When a neutral O interstitial in MgCd2Zn3O6 in Cm (36-atom cell) is calculated with r²SCAN+rVV10, the computed widest band gap in the vicinity of the Fermi level is 1.083 eV and the computed occupied-unoccupied gap is 1.083 eV.

When an antimony substitutional on selenium (Sb(Se)) (site 2 of 3) in ordered MoSe₁.₅Te₀.₅ in P3m1 (1-in-27 doping, with -1.5% equibiaxial strain parallel to (0001)) is calculated with PBE+D3(BJ), the substitutional energy is 1.80 eV.

When a (001) thin film of iridium (Ir) (≈10 Å thick, Ir → Co substitution at the outermost Ir sites) is calculated with PBE, the net spin moment is 0.81 Bohr magnetons per atom.

We ran PBEsol on Sr₂Ca₂AsPBr₂ in I4/mmm and found that its theoretical density is 3.884 g/cc, its mean distance to the closest neighbouring atom is 2.991 angstrom, its a-axis lattice constant is 6.086 angstrom, its lattice parameter c is 12.03 angstrom, its average bond length from As to its 6 closest atoms is 3.050 angstrom and its average bond length from P to its 6 closest atoms is 3.012 angstrom.

In the lab, MgSe (F-43m) shows a band gap of 4.05 eV (zinc blende, 300 K). When zinc-blende magnesium selenide in F-43m is calculated with rSCAN, the computed smallest direct gap is 3.277 eV.

When diniobium nitride (Nb₂N) in P-3m1 is calculated with r²SCAN, the near-Fermi-level density of states (DOS, window half-width ≈ 0.4 eV) is 0.459 states/eV per atom.

When a neutral S vacancy (site 5 of 5) in ZnS in Cm (30-atom cell, S-rich) is calculated with PBEsol, the formation energy E_f is 3.66 eV.

When a mercury substitutional on aluminum (Hg(Al)) in Ni₄AlAs₃ in P-6m2 (1-in-4 replacement) is calculated with PBEsol, the a-axis lattice constant is 3.610 angstrom, the lattice parameter c is 9.914 angstrom, the mean dopant–neighbour distance over the 6 closest atoms is 2.550 angstrom and the atomic volume change ΔΩ/Ω0 is 1.586 %.

When Sc4ZrTi2O12 in R-3 is calculated with r²SCAN (remark: doubtful: it includes the strain energy of another functional's geometry), the heat of formation is -3.64 eV/atom.

When a (010) slab of copper germanium selenide (Cu₂GeSe₃) in Cc (17.6 Å thick) is calculated with LDA, the E_vac − E_CBM is 4.85 eV.

We ran PBEsol on ordered AlP₀.₅Sb₀.₅(11-20) in P3m1 (4.1 Å thick) and found that its ionization potential (IP) is 5.52 eV.

We ran RPBE on monoclinic Cr₃Se₄(110) (3.5 Å thick) and found that its near-Fermi-level density of states (DOS, window half-width ≈ 0.2 eV) is 0.490 states/eV per atom, its spin polarization near EF is 100 % and its largest atomic spin magnetic moment is 3.807 μ_B.

When YAgF₄ in R-3m is calculated with SevenNet-l3i5 (machine-learned potential), the Hill-averaged shear modulus GH is 19.03 GPa, the E_VRH is 52.14 GPa, the C11 is 123.3 GPa, the C12 is 57.99 GPa, the C13 is 43.90 GPa and the C33 is 81.56 GPa.

We ran r²SCAN on ThRhSi3 in I4mm and found that its near-Fermi-level density of states (DOS, window half-width ≈ 0.2 eV) is 0.318 states/eV per atom.

We ran r²SCAN on a (100) film of CaPd2As2 (about 9 Å thick (on the ordered crystal's own axes), with P for the outermost As) (remark: doubtful) and found that its near-Fermi-level density of states (DOS, window half-width ≈ 0.2 eV) is 0.479 states/eV per atom.

As measured, SnO2 (P42/mnm) has a band gap of 3.8 eV (rutile, powder, UV-vis-NIR diffuse reflectance). We ran HSE06@PBE on cassiterite (stannic oxide) and found that its computed smallest direct gap is 2.726 eV.

We ran PBE on the (110) surface of Li in Im-3m (14.6 Å film) and found that its near-Fermi-level density of states (DOS, window half-width ≈ 0.2 eV) is 0.507 states/eV per atom.

Experiment gives SiO2 (amorphous) an electron affinity of 0.9 eV (300 K, approximate). When the (100) surface of stishovite (SiO2) in P42/mnm (4.2 Å film) is calculated with HSE06@PBE, the E_vac − E_CBM is 3.62 eV.

We ran r²SCAN on a neutral Sc vacancy (site 1 of 2) in Sc2In3AlN6 in Pm (24-atom cell) (remark: doubtful: the moment doesn't fit the electron count, so bands are partly filled on this k-mesh) and found that its total magnetization of the cell is 2.847 μ_B and its largest atomic spin magnetic moment is 0.411 μ_B.

We ran PBE on PbGe(110) in F-43m (6.8 Å thick) and found that its mean distance to the closest neighbouring atom is 2.794 angstrom, its slab thickness between the outermost nuclei is 5.295 angstrom and its smallest interatomic separation is 2.784 angstrom.

Experimentally, AlAs (F-43m) has a smallest direct gap of 3.0 eV (approximate). We ran GLLB-SC on zinc-blende AlAs in F-43m and found that its computed smallest direct gap is 3.315 eV.

When M'-yttrium tantalate(010) in P2/c (11.1 Å thick) is calculated with HSE06@PBE, the E_vac − E_CBM is 2.78 eV.

We ran HSE06@PBE on the (010) surface of Cd2SnO4 in Pbam (5.0 Å film) and found that its E_vac − E_CBM is 4.68 eV.

We ran TPSS on Ti₈C₅ in R-3m and found that its near-Fermi-level density of states (DOS, window half-width ≈ 0.4 eV) is 0.497 states/eV per atom.